Computed values

Formula & Space group & observed & Functional & Rigidity modulus [GPa] & Young modulus [GPa] \\
\hline
intermetallic Fe$_{13}$Pb$_3$ & #221 & - & DFT-r2SCAN & 34 & 94 \\
W31Ag & Fm-3m & - & DFT-r2SCAN & 152 & 393 \\
Li2SrP2 & I4/mmm & - & DFT-r2SCAN & 46 & 106 \\
alpha-titanium nitride bromide & #59 & - & r²SCAN+rVV10 & 35 & 86 \\
intermetallic Zr$_2$Au & #139 & - & DFT-r2SCAN & 47 & 126 \\
MgNi6Ga6 & P6/mmm & - & DFT-r2SCAN & 64 & 167 \\
tantalum niobium carbide Ta$_2$NbC$_2$ & #15 & - & DFT-r2SCAN & 142 & 359 \\
YGeO & #129 & - & DFT-r2SCAN & 46 & 119 \\
Nd$_4$PbTe$_3$ & I4/mmm, no. 139 & - & DFT-r2SCAN & 32 & 81 \\
Bi2TiO5 & Cmc21 & - & DFT-r2SCAN & 39 & 88 \\
barium nickel osmium oxide Ba$_2$NiOsO$_6$ & #164 & - & DFT-r2SCAN & 51 & 136 \\
barium iridium arsenide BaIrAs & #198 & - & DFT-r2SCAN & 28 & 75 \\
scandium germanide Sc$_3$Ge$_4$ & #63 & - & DFT-r2SCAN & 58 & 144 \\
manganese tungsten oxide Mn$_3$WO$_6$ & #146 & - & DFT-r2SCAN & 49 & 132 \\
Ga4Sb3As & I-42m & - & DFT-r2SCAN & 37 & 92 \\
Ca$_{11}$ZnO$_{12}$F$_{12}$ & #1 & - & DFT-r2SCAN & 39 & 102 \\
Ba2YNbO6 & Fm-3m & Young's modulus 217 GPa (nanoindentation) & DFT-r2SCAN & 85 & 214 \\
intermetallic YIrCd$_2$ & #63 & - & DFT-r2SCAN & 31 & 85 \\
HgC4N2H4Br2 & C2/m & - & r²SCAN+D4 & 6 & 16 \\
Sr7Nb6O21 & R-3 & - & DFT-r2SCAN & 73 & 188 \\
Mg2Co3Si & R-3m & - & DFT-r2SCAN & 77 & 193 \\
Ru$_2$DyP$_2$ & I4/mmm, no. 139 & - & DFT-r2SCAN & 109 & 272 \\
sodium manganese sulfide Na$_2$Mn$_2$S$_3$ & #15 & - & r²SCAN+rVV10 & 19 & 50 \\
CaGd2Te4 & P2/m & - & r²SCAN+rVV10 & 24 & 58 \\